Computed values

Q: What does DFT (PBEsol) give for HfNb2WC3 (R3m)?
A: The volume per atom is 12.2 Å^3/atom.

Task: estimate the HSE06+D3 result for monoclinic C12H14N4O2 (P21/c) (4.5 GPa).
Answer: volume per atom 7.4 Å^3/atom
Experiment gives C12H14N4O2 (P21/c) at ambient pressure a volume of 9.33 Å³/atom (288 K, diffraction).

Task: estimate the DFT (PBEsol) result for trigonal BiBr6CsZn (P-31c).
Answer: volume per atom 38.7 Å^3/atom

Q: What does SevenNet-0 (machine-learned potential) give for monoclinic BaCuMnSe3 (P21/m)?
A: The volume per atom is 24.3 Å^3/atom.

Q: What does DFT (PBEsol) give for rhombohedral MgS2Se2Sn3 (R-3m)?
A: The volume per atom is 23.6 Å^3/atom.

Task: estimate the r2SCAN meta-GGA result for rhombohedral AgK2Rb3Sb2 (R-3m).
Answer: volume per atom 39.3 Å^3/atom

Q: What does PET-MAD-S 1.6 (machine-learned potential) give for trigonal BiCl6CsMg (P312) (3 GPa)?
A: The volume per atom is 29.4 Å^3/atom.

Q: What does rVV10 give for C2H2N2S (Pnma) (at 2 GPa)?
A: The volume per atom is 12.2 Å^3/atom.

Task: estimate the r2SCAN meta-GGA result for chalcopyrite As2GeZn (biaxial ε∥ = +1%, (100) plane).
Answer: volume per atom 22.8 Å^3/atom
Experimentally, unstrained As2GeZn (I-42d) has a volume of 22.40 Å³/atom (diffraction).

Task: estimate the DFT (PBEsol) result for orthorhombic IrMoRhW (Pmmm).
Answer: volume per atom 14.5 Å^3/atom

Task: estimate the WC result for fcc Ga.
Answer: volume per atom 17.9 Å^3/atom
When Ga (Cmcm) is measured, the volume is 18.68 Å³/atom (257 K, diffraction).

Task: estimate the r2SCAN meta-GGA result for orthorhombic AuCs4H3 (Fmmm) (Fmmm ordering).
Answer: volume per atom 37.0 Å^3/atom

Q: What does DFT (PBEsol) give for InAl2N2Sb (Cm)?
A: The volume per atom is 18.0 Å^3/atom.

Q: What does DFT (PBEsol) give for tetragonal Co3Pd5 (P4/mmm) (biaxial ε∥ = +1.5%, (001) plane)?
A: The volume per atom is 13.3 Å^3/atom.

Q: What does vdW-DF3-opt1 give for TaTi2 (P63/mmc)?
A: The volume per atom is 16.5 Å^3/atom.

Q: What does DFT (PBEsol) give for tetragonal Cr3Mo5 (P4/mmm)?
A: The volume per atom is 13.8 Å^3/atom.

Q: What does DFT (PBEsol) give for laitakarite (Bi4Se3) (R-3m)?
A: The volume per atom is 29.6 Å^3/atom.
In experiments on Bi4Se3 (R-3m), the volume is 30.08 Å³/atom (diffraction).

Q: What does PET-MAD-S 1.6 (machine-learned potential) give for orthorhombic IrRhV2 (Cmmm)?
A: The volume per atom is 13.5 Å^3/atom.

Q: What does r²SCAN+D3(BJ) give for tetragonal OS2Y2 (P4/nmm)?
A: The volume per atom is 20.3 Å^3/atom.
In the lab, OS2Y2 (P21/c) shows a volume of 19.20 Å³/atom (293 K, diffraction).

Task: estimate the HSE06 hybrid DFT result for wurtz-kesterite Ag2S4SiZn (under uniaxial strain of +1% in the [001] direction).
Answer: volume per atom 21.2 Å^3/atom

Q: What does rev-vdW-DF2 give for trigonal GeSSc4Te6 (P-3m1)?
A: The volume per atom is 27.5 Å^3/atom.

Task: estimate the PET-OMat-S (machine-learned potential) result for CdIn4P4S (R3m).
Answer: volume per atom 26.4 Å^3/atom

Q: What does HSE06+D3 give for W2MoSe4Te2 (P3m1) (+1.5% biaxial strain in the (0001) plane)?
A: The volume per atom is 22.9 Å^3/atom.

Task: estimate the DFT (PBEsol) result for stannite Cu2HgSnTe4 (under uniaxial strain of -2.4% in the [001] direction).
Answer: volume per atom 29.4 Å^3/atom

Q: What does MS-B86bl give for tetragonal Ba4BrPTe2 (I4/mmm)?
A: The volume per atom is 42.3 Å^3/atom.

Q: What does GAM give for rhombohedral SSn5Te4 (R-3m)?
A: The volume per atom is 34.2 Å^3/atom.

Task: estimate the DFT (PBEsol) result for WMnFeGa (P-42m).
Answer: volume per atom 12.3 Å^3/atom

Q: What does SevenNet-l3i5 (machine-learned potential) give for UPSe (P4/nmm)?
A: The volume per atom is 20.8 Å^3/atom.
As measured, UPSe (P4/nmm) has a volume of 21.30 Å³/atom (diffraction).

Q: What does DFT (PBEsol) give for orthorhombic HgS4Zn3 (Amm2) (Imm2 ordering)?
A: The volume per atom is 20.7 Å^3/atom.

Q: What does HSE06 hybrid DFT give for hexagonal Mg7Pb (P-6m2)?
A: The volume per atom is 23.3 Å^3/atom.

Q: What does r2SCAN meta-GGA give for Ti7W5 (Cmmm) (+3% biaxial strain in the (001) plane)?
A: The volume per atom is 16.9 Å^3/atom.

Q: What does HSE06+D3(BJ) give for orthorhombic C10H6N4O4 (Fmmm) (1.5 GPa)?
A: The volume per atom is 9.0 Å^3/atom.
As measured, C10H6N4O4 (Fmmm) at ambient pressure has a volume of 9.86 Å³/atom (293 K, diffraction).